Na2U2SiO8F2 (I41/amd): theory against experiment

### Volume
| source | value | notes |
|---|---|---|
| r2SCAN | 14.88 Å³/atom | calculated |
| experiment | 14.85 Å³/atom | diffraction |